According to LAK, ScSn₂BiO₆ (No. 38) has a calculated band gap of 0.00 eV.
According to GFN1-xTB (tight binding), AlB₃N₄ (No. 25) (at 2 GPa) has a volume of 10.0 Å³/atom.
At the rev-vdW-DF2 level, PbAs₂S₂Te₂ (No. 160) (on the lattice of PbSb2S2Te2) shows a mean distance to the nearest neighbour of 2.874 Å and a mean distance from the As site to its first shell of neighbours of 2.840 Å.
According to mBJ, lanthanum scandate (No. 164) (on the lattice of LaYO3) has a mean electron mass of 1.66 m_e.
At the GGA-PBEsol level, ordered Mg₀.₂₅Zn₀.₇₅O (No. 25) (remark: doubtful) shows a static permittivity of 8.8.
At the DFT-LDA level, MgSc4CdAl2 (R-3m) (-3% biaxial strain in the (10-10) plane) shows a volume of 18.7 Å³/atom.
According to GGA-PBEsol, Co4GeSi3 (R3) (-0.75% biaxial strain in the (0001) plane) has a volume of 10.8 Å³/atom.
According to GGA-PBEsol, IrNiSi₂ (No. 31) (-1.5% biaxial strain in the (001) plane) has a volume of 12.9 Å³/atom.
According to PET-OMat-S (machine-learned potential), FeCoNi₂B₄ (No. 25) has a bulk modulus of 269 GPa.
At the optB88-vdW level, 2H-tungsten diselenide (-1.2% uniaxial strain along [0001]) shows a lowest optical phonon at the zone centre (negative if imaginary) of 22.81 cm⁻¹.
According to GGA-PBE, MgZrH₆ (No. 166) (remark: doubtful: it includes the strain energy of another functional's geometry) has an energy of formation of -0.23 eV/atom.
In experiments on InSb (zinc blende, F-43m), the highest zone-centre phonon is 180 cm⁻¹ (Raman spectroscopy). At the GGA-PBE level, wurtzite indium(III) antimonide (remark: without LO-TO splitting) shows a top optical phonon of 167 cm-1.
According to rev-vdW-DF2, a free-standing 2D crystal of ordered ZrS₀.₅Se₁.₅ has a hole mass (harmonic mean over directions) of 0.200 m_e.
Experiment gives unstrained SrCl2 (Fm-3m) a band gap of 7.5 eV (Cl K and L2). According to GW (G₀W₀@PBE), cubic strontium chloride (+2.25% shear strain between [110] and [001]) has a calculated band gap of 7.55 eV.
According to rev-vdW-DF2, CdSn₂O₃ (No. 129) has a density of states within about 0.4 eV of the Fermi level of 0.207 states/eV per atom.
According to WC, a free-standing 2D crystal of BiSbTe₃ (remark: doubtful: it includes the strain energy of another functional's geometry) has an energy of formation of -0.12 eV/atom.
At the GGA-PBEsol level, MgZr₄O₈ (No. 166) (on the lattice of MgTi4O8) shows a mean distance to the nearest neighbour of 2.046 Å and a mean distance from the Zr site to its 6 nearest neighbours of 2.086 Å.
At the GGA-PBEsol level, Ag2InSn (P3m1) (+1% biaxial strain in the (0001) plane) (remark: doubtful) shows a density of states within about 0.2 eV of the Fermi level of 0.333 states/eV per atom.
According to EAM (force field), PdCo3 (Pm-3m) (on the lattice of PdCu3) (remark: without LO-TO splitting) has a top optical phonon of 258 cm-1.
At the r2SCAN meta-GGA level, ordered InAs₀.₅Sb₀.₅ (No. 25) shows a volume of 31.8 Å³/atom.
According to RPBE, W3MoO12 (P4) (remark: doubtful: it includes the strain energy of another functional's geometry) has an energy of formation of -1.99 eV/atom.
According to GGA-PBE, Ba₂LaCu₂NbO₈ (No. 123) (remark: doubtful: it includes the strain energy of another functional's geometry) has an energy of formation of -2.40 eV/atom.
According to GGA-PBE, ordered Sc₀.₇₅In₀.₂₅N (No. 12) (C2/m order with 46% unlike pairs) has a volume of 11.9 Å³/atom.
According to rev-vdW-DF2, NbWMo2S8 (Imm2) (+3% biaxial strain in the (010) plane) (remark: doubtful) has a density of states within about 0.4 eV of the Fermi level of 0.224 states/eV per atom.